DFT results

crystal & space group & system & method & remark & result & lab value \\
\hline
AlAu₂Zn & P4/mmm & - & optB86b-vdW & doubtful: it includes the strain energy of another functional's geometry & formation energy -0.26 eV/atom & - \\
ZnTi₂N MAX phase & - & +2.4% strain along the [1-100] axis, no transverse cell relaxation & MACE-MPA-0 (machine-learned potential) & - & energy relative to the unstrained structure 5.811 meV atom⁻¹; tension-positive uniaxial stress 5.709 GPa & - \\
wurtzite BAs & P6₃mc & - & PET-MAD-S 1.6 (machine-learned potential) & - & volume per atom 13.7 A^3/atom & BAs (F-43m): volume 13.63 Å³/atom (diffraction) \\
YRhNiB2C & I-4m2 & - & SevenNet-l3i5 (machine-learned potential) & - & volume per atom 11.7 A^3/atom & - \\
ZrSi2 & P6/mmm & - & GGA-PBEsol & - & calculated energy band gap 0.00 eV & ZrSi2 (phase not stated): band gap 0 eV (metallic, no gap) \\
B₂NP & I-42d & uniaxial strain ε = +1% along [100] & vdW-DF-cx & - & energy relative to the unstrained structure 1.177 meV atom⁻¹; tension-positive uniaxial stress 4.364 GPa & - \\
CdSrAsI & R-3m & +1% isotropic strain within the (0001) plane & rVV10 & - & energy relative to the unstrained structure 1.302 meV atom⁻¹; mean in-plane stress σ∥ (positive = tensile) 0.620 GPa & - \\
ZnIrFeHf & F-43m & lattice fixed to that of TiFeIrZn & GGA-PBEsol & - & minimum optical phonon frequency ω_min at the Γ point (imaginary modes negative) 190.6 cm⁻¹ & - \\
IrRu₃Sc₂ & R-3m & - & GGA-PBEsol & - & formation energy -0.44 eV/atom & - \\
ZnYNS & R-3m & - & r²SCAN & doubtful: it includes the strain energy of another functional's geometry & formation energy -1.06 eV/atom & - \\
Ti5TaAl2C4 & P-3m1 & - & GGA-PBEsol & - & formation energy -0.83 eV/atom & - \\
ZrScY₂P₄ & P2/m & - & rev-vdW-DF2 & - & D(E) averaged from about 0.2 eV below to about 0.2 eV above EF 0.230 states/eV per atom & - \\